1. SrTa4O11 [P6322], Pd substituting for Ta (site 1 of 2), 1 in 8: r2SCAN+D3(BJ) (remark: doubtful: it includes the strain energy of another functional's geometry) substitution energy 11.67 eV
2. NiAuSn4 [P4/mmm]: PBEsol bulk modulus 84 GPa
3. Zr2TaSi2 [P4/mbm, tetragonal], Bi_Si, dopant: Bi, 25%: r²SCAN (remark: doubtful: the average over energy may be far from the value at the Fermi level itself, and can even change the other way) density of states within about 0.4 eV of the Fermi level 0.406 states/eV per atom
4. Sc2TiZn3(110) [P4/mmm, tetragonal], 13.7 Å slab: r²SCAN surface energy 1.58 J/m2
5. Ta15Ru [Pm-3m, cubic], neutral V_Ta (site 1 of 4), 32-site supercell: SG4 density of states within about 0.4 eV of the Fermi level 1.105 states/eV per atom
6. VZn2Ga [P4/mmm]: r²SCAN density of states within about 0.4 eV of the Fermi level 0.325 states/eV per atom
7. W2Mo2GeSi7 [P4mm, tetragonal], neutral V_W (next to 4 Ge and 6 Si), 48-atom simulation cell, with respect to the elemental phases: r2SCAN+SOC (remark: doubtful: it includes the strain energy of another functional's geometry) formation energy 3.11 eV
8. SrB2C2 [I4/mcm, tetragonal]: PET-OMAD-S (machine-learned potential) shear modulus (Hill average) 94.00 GPa, Young's modulus (Hill average) 228.3 GPa, elastic constant C11 384.9 GPa, elastic constant C12 178.8 GPa, elastic constant C13 29.02 GPa, elastic constant C33 151.8 GPa
9. HfWN2 [P-6]: PBEsol formation energy -1.21 eV/atom
10. ZrHf2Se5S [Cm, monoclinic]: r2SCAN+D3(BJ) formation energy -1.62 eV/atom
11. ordered Si0.5Ge0.3125Sn0.1875 [P3m1, trigonal], neutral V_Ge (site 5 of 5), 64-site supercell: vdW-DF-C09 (remark: doubtful: the moment doesn't fit the electron count, so bands are partly filled on this k-mesh) calculated gap between filled and empty levels 0.000 eV
12. PtAuAg2(110) [Pmm2, orthorhombic], 9.2 Å slab: MACE-MPA-0 (machine-learned potential) surface energy 0.87 J/m2
13. Ca3Ni2O6 [I4/mmm, tetragonal]: HSE06 largest spin moment on one atom 0.881 μB
14. MnTa2F12, neutral F vacancy (site 6 of 6) in a sheet, 30-atom cell: optB88-vdW ionization potential 5.41 eV
15. Li6Be3SiGe2 [Imm2, orthorhombic]: SevenNet-l3i5 (machine-learned potential) bulk modulus 70 GPa
16. Ir3CuZn4(100) [I4/mmm, tetragonal], 10.5 Å slab: HSE06 calculated band gap 0.00 eV
17. CdBe2SeS2 [Cc]: r²SCAN electron effective mass 0.43 m_e
18. moganite (silica): PBEsol formation energy -2.88 eV/atom [observed: SiO2 (c II, P3121): formation enthalpy = -910.7 kJ/mol (298.15 K, crystalline form stable below 848 K)]
19. strontium peroxide [Cmcm, orthorhombic], Ce_Sr, sublattice concentration 1/12: PBEsol lattice constant a 5.303 Å, lattice constant b 7.995 Å, lattice constant c 4.803 Å, mean distance from the doped site to its 8 nearest neighbours 2.357 Å, change in volume per atom -0.301 %
20. ordered GeS0.25Se0.75 [P21/m, monoclinic], two-dimensional crystal, 1-layer slab: LDA hole mass (harmonic mean over directions) 0.306 m_e
21. 1T'-tantalum ditelluride [C2/m, monoclinic]: optB88-vdW density of states within about 0.4 eV of the Fermi level 0.397 states/eV per atom
22. PdV2Te6, Ir_V in a sheet, sublattice concentration 1/6: HSE06 (remark: doubtful) work function 5.27 eV
23. ordered WSe1.5Te0.5 [P2/m, monoclinic], two-dimensional crystal, 2L: HSE06+D3(BJ) electron effective mass 0.46 m_e
24. Mg6In2Ga [P-62m, hexagonal]: vdW-DF-cx (remark: doubtful) density of states within about 0.4 eV of the Fermi level 0.312 states/eV per atom
25. half-Heusler MgPtSn, neutral Mg_i, 24-atom simulation cell, with respect to the elemental phases: r²SCAN formation energy -0.18 eV
26. Mg15ReC24 [Cm]: r²SCAN calculated gap between filled and empty levels 0.109 eV
27. Pt2Cu5Ge [Pbam], Ag substituting for Pt, 1 in 8: MS-PBEl density of states within about 0.4 eV of the Fermi level 0.333 states/eV per atom
28. Pu2Ni2Sn [P4/mbm]: PBEsol (remark: not the ground state) volume 18.8 Å³/atom
29. CuAuF5 [C2/c]: rVV10 calculated widest gap near the Fermi level 0.815 eV, calculated gap between filled and empty levels 0.815 eV
30. cubic zinc nitride, Cd_Zn, sublattice concentration 1/24: HISS calculated widest gap near the Fermi level 1.520 eV, calculated gap between filled and empty levels 1.520 eV [observed: Zn3N2 (cubic anti-bixbyite, Ia-3): optical gap = 1.35 eV (film, optical transmittance and reflectance)]
31. Ba2Mg4In3Ga [C222, orthorhombic], Zn_In (4-fold site), sublattice concentration 1/9: r²SCAN substitution energy 0.58 eV
32. W3Cr [Fm-3m, cubic]: SevenNet-l3i5 (machine-learned potential) longitudinal speed of sound in a polycrystal 4.875 km/s, transverse speed of sound in a polycrystal 1.938 km/s, elastic Debye temperature 265.1 K